DFT results

In experiments on unstrained YN (Fm-3m), the band gap is 1.5 eV. Calculations on rock-salt YN (under biaxial strain of -1.5% in the (111) plane, other dimensions fixed) with HSE yield a computed band gap of 1.00 eV.
Calculations on SNF3 (space group No. 62) (at 6 GPa) with LDA yield a computed band gap of 3.63 eV.
With LDA, we obtain for Cs3Tl2GaO6 (space group No. 12) ((010) biaxial strain, ε = -0.75%) a computed band gap of 1.17 eV.
With HSE06+D3, we obtain for C2H7N3O2 (space group No. 2) (under biaxial strain of +2.4% in the (010) plane, other dimensions fixed) a computed band gap of 5.28 eV.
With LDA, we obtain for IrPd2Ge4 (space group P-1) (+2% uniaxial strain along [001]) a computed band gap of 0.00 eV.
Calculations on CsRbNa2Cd2O4 (space group C2) (+2.4% biaxial strain in the (001) plane, other dimensions held) with HSE yield a computed band gap of 2.53 eV.
With HSE, we obtain for Ca3SiN3 (space group No. 148) a computed band gap of 1.14 eV.
Calculations on MgCd2ZnTe4 (space group No. 156) with LDA yield a computed band gap of 0.78 eV.
With TPSS, we obtain for NbMoCr2N2 (space group No. 99) ((001) biaxial strain, ε = -1.5%) a computed band gap of 0.00 eV.
Calculations on LuZrNO2 (space group No. 74) with HSE yield a computed band gap of 1.57 eV.
Calculations on La2YO2 (space group No. 139) (uniaxially strained by +3.6% along [100], zero transverse strain) with HSE yield a computed band gap of 0.00 eV.
Calculations on Mo2Co5Rh (space group Amm2) (+3% biaxial strain in the (010) plane, other dimensions held) with GGA-PBEsol yield a computed band gap of 0.00 eV.
Calculations on YInPb2O7 (space group No. 74) (in the YInRu2O7 lattice) with HSE yield a computed band gap of 2.37 eV.
With HSE, we obtain for Na4CdAs2 (space group No. 166) a computed band gap of 1.03 eV.
With r2SCAN+rVV10, we obtain for Hf2TiSnTe6S2 (space group No. 10) a computed band gap of 0.00 eV.
With r²SCAN, we obtain for tetragonal Pt2Si (ε_[110] = -2%, uniaxial) a computed band gap of 0.00 eV.
Calculations on Mn2MoN (space group R3m) (-2% biaxial strain in the (11-20) plane) with HISS yield a computed band gap of 0.00 eV.
With HSE, we obtain for MgBeCd2Te4 (space group No. 156) a computed band gap of 2.07 eV.
With GW (G₀W₀@HSE06), we obtain for Ga2BPAs2 (space group No. 44) a computed band gap of 1.27 eV.
With GW (G₀W₀@r2SCAN), we obtain for C10H10AuN2Se8 (space group No. 2) a computed band gap of 0.59 eV.
Calculations on CH7N7O4 (space group No. 7) ((001) biaxial strain, ε = -0.75%) with HSE06+D3 yield a computed band gap of 3.78 eV.
Calculations on C10CdMn2O10 (space group No. 2) with HSE yield a computed band gap of 3.94 eV.
As measured, BiTaO4 (P-1) has a band gap of 2.77 eV (powder, UV-visible diffuse reflectance). Calculations on BiTaO4 (space group P-4m2) with PBE0@PBE yield a computed band gap of 3.28 eV.
With DD-RSH-CAM, we obtain for K2SF2Cl4 (space group I4/mmm) (on the lattice of K2SeF2Cl4) a computed band gap of 4.31 eV.